DFT results

According to r2SCAN meta-GGA, a Zr substitutional on Sc (Zr$_{\mathrm{Sc}}$) in rock-salt ScP (1-in-16 replacement) has a lattice parameter a of 5.319 Å, an average distance from the dopant site to its 6 nearest neighbors of 2.652 Å and a change in average atomic volume of -0.381 %. At the DFT-LDA level, a (1 1 1)-oriented surface of Mg$_3$Lu [Pm$\bar{3}$m, no. 221] (slab thickness = 10.4 Å) shows a γ$_{surf}$ of 0.95 J/m^2. According to PET-OMAD-S (machine-learned potential), Co2NiSi6 [I4/mmm] has a V/N of 12.6 Å³ per atom. At the MACE-MPA-0 (machine-learned potential) level, a Si substitutional on N (Si$_{\mathrm{N}}$) in wurtzite BN (-0.75% biaxial strain in the (0001) plane, 1/18 doping) shows a substitutional energy of 12.27 eV. According to DFT (PBEsol), Si2CGe [P-4m2] has a DOS near E$_F$ (about ±0.4 eV) of 0.144 states/eV per atom. According to PBE0@PBE, an ultrathin sheet of ordered In$_{0.5}$Ga$_{0.5}$Se [R3m, no. 160] (1-layer) (remark: doubtful) has an ionization energy of 6.60 eV. At the revPBE level, a neutral P vacancy (V$_{\mathrm{P}}$) (next to 4 Al) in ordered Ga$_{0.2}$Al$_{0.8}$P [I$\bar{4}$, no. 82] (30-site supercell, all Δμ = 0 relative to the elemental phases) (remark: doubtful: it includes the strain energy of another functional's geometry) shows an E$_f$ of 4.14 eV. Experimentally, W0.5Mo0.5Se2 (monolayer, P63/mmc) has an optical gap of 1.65 eV (monolayer, 12 K, photoluminescence). At the GW (G0W0@LDA) level, ordered W$_{0.5}$Mo$_{0.5}$Se$_2$ [P$\bar{6}$m2, no. 187] (remark: doubtful) shows a computed electronic band gap of 1.28 eV. According to DFT (PBE), a neutral Ta vacancy (Vac$_{\mathrm{Ta}}$) in VTaO$_4$ [Cmmm, no. 65] (24 atoms per supercell) has an average outward displacement of the defect's nearest neighbors of 0.224 Å and a greatest distance moved by any host atom of 0.315 Å. At the DFT (PBE) level, a film with its surfaces parallel to the (100) planes of Pd$_2$PtCo$_3$O$_6$ (~13 Å thick, indexed on the ordered crystal's axes) shows a DOS near E$_F$ (about ±0.2 eV) of 0.447 states/eV per atom. At the r2SCAN meta-GGA level, gamma-Ca$_3$P$_2$O$_8$ (remark: doubtful) shows a directional harmonic mean hole mass ⟨1/m$_h$*⟩⁻¹ of 2.061 m₀. According to DFT (PBEsol), a Cd substitutional on In (Cd$_{\mathrm{In}}$) in KInTe$_2$ [I4/mcm, no. 140] (1-in-8 replacement) has a computed largest gap near E$_F$ of 0.993 eV and a computed gap between the highest occupied and lowest unoccupied levels of 0.000 eV. According to DFT (PBE), the (100) surface of SnSiO4 [I-4] (5.3 Å film) has a mean nearest-neighbour distance of 1.717 Å, a distance between the top and bottom atomic planes of the slab of 2.576 Å and a shortest interatomic contact of 1.665 Å. Measurements on AlGaO3 (alloy, R-3c) find a band gap of 6.45 eV (film, XPS energy-loss onset). At the HSE06@PBE level, AlGaO$_3$ [R32, no. 155] shows a computed electronic band gap of 5.84 eV. At the DFT (PBE) level, a (11$\bar{2}$0)-oriented surface of PbSiC$_2$ [P3m1, no. 156] (slab thickness = 5.1 Å) shows a mean nearest-neighbour distance of 1.961 Å, a distance between the top and bottom atomic planes of the slab of 4.270 Å and a shortest interatomic contact of 1.596 Å. According to DFT (PBEsol), a (1 1 0)-oriented surface of Ta$_2$ReRu [Fm$\bar{3}$m, no. 225] (slab thickness = 6.8 Å) (remark: doubtful: it includes the strain energy of another functional's geometry) has a γ$_{surf}$ of 2.94 J/m^2. As measured, Mg0.5Zn0.5O (alloy, P63mc) has a band gap of 4.5 eV (film). According to DFT (PBE), a Ga substitutional on Zn (Ga$_{\mathrm{Zn}}$) (site 3 of 4) in ordered Mg$_{0.5}$Zn$_{0.5}$O [P2, no. 3] (25% Ga doping) has a computed largest gap near E$_F$ of 1.411 eV and a computed gap between the highest occupied and lowest unoccupied levels of 0.000 eV. At the DFT-LDA level, ordered AlSb$_{0.25}$As$_{0.75}$ [P$\bar{4}$3m, no. 215] shows a computed electronic band gap of 0.66 eV. According to DFT-LDA, Sb$_2$Te$_3$ [Pnma, no. 62] has a computed minimum direct band gap of 0.362 eV. According to DFT (PBE), a (0 0 1)-oriented surface of ferrite (Fe) (slab thickness = 7.1 Å) (remark: doubtful) has a DOS near E$_F$ (about ±0.2 eV) of 1.083 states/eV per atom. According to DFT (PBE), a Sb substitutional on Ru (Sb$_{\mathrm{Ru}}$) in RuO$_2$ [I4$_1$/amd, no. 141] (25% Sb doping) has a DOS near E$_F$ (about ±0.4 eV) of 0.579 states/eV per atom. According to DFT (PBE), neutral interstitial H (H$_{\mathrm{i}}$) in AuSn$_4$ [C2/c, no. 15] (30 atoms per supercell) has a DOS near E$_F$ (about ±0.4 eV) of 0.385 states/eV per atom. According to vdW-DF-cx, MoReS$_4$ [Cm, no. 8] has a computed electronic band gap of 0.00 eV. According to DFT (PBEsol), a (11$\bar{2}$0)-oriented surface of ordered Hf$_{0.5}$Zr$_{0.5}$N [P$\bar{6}$m2, no. 187] (slab thickness = 9.4 Å) has a γ$_{surf}$ of 2.82 J/m^2. According to DFT (PBEsol), a Si substitutional on B (Si$_{\mathrm{B}}$) (next to 4 Hf and 2 Ta) in HfTaB$_2$ [P4/mmm, no. 123] (1-in-16 replacement) (remark: doubtful) has a substitutional energy of 1.12 eV. At the r2SCAN meta-GGA level, TiO$_2$ [P6$_2$22, no. 180] shows a lattice parameter a of 5.720 Å and a c-axis length of 6.286 Å. According to HSE06 hybrid DFT, GeTi$_3$O$_8$ [R3m, no. 160] has a computed electronic band gap of 5.09 eV. At the PBEsol+D3(BJ) level, a neutral Ga vacancy (V$_{\mathrm{Ga}}$) in In$_3$GaSe$_3$S [P3m1, no. 156] (32 atoms per supercell) (remark: doubtful: the moment doesn't fit the electron count, so bands are partly filled on this k-mesh) shows a total magnetization of the cell of 0.555 Bohr magnetons and a largest atomic spin magnetic moment of 0.071 Bohr magnetons. According to DFT (PBEsol), the (10-10) surface of YSc2N3 [P-3m1] (11.3 Å film) has a DOS near E$_F$ (about ±0.2 eV) of 0.300 states/eV per atom. At the DFT (PBE) level, a (0 1 0)-oriented surface of HfZrNbN$_3$ [Imm2, no. 44] (slab thickness = 9.0 Å) shows a mean nearest-neighbour distance of 2.201 Å, a distance between the top and bottom atomic planes of the slab of 7.074 Å and a shortest interatomic contact of 2.130 Å. At the DFT-LDA level, hexagonal MoTe$_2$ shows a directional harmonic mean hole mass ⟨1/m$_h$*⟩⁻¹ of 1.208 m₀. Experimentally, Sb2Se3 (orthorhombic, Pbnm setting, Pnma) has an ionisation energy of 5.13 eV ((100) face, XPS valence band edge and secondary electron cut-off). According to HSE06 hybrid DFT, an ultrathin sheet of Sb$_2$Se$_3$ [Pnma, no. 62] (1-layer) has an ionization energy of 5.57 eV.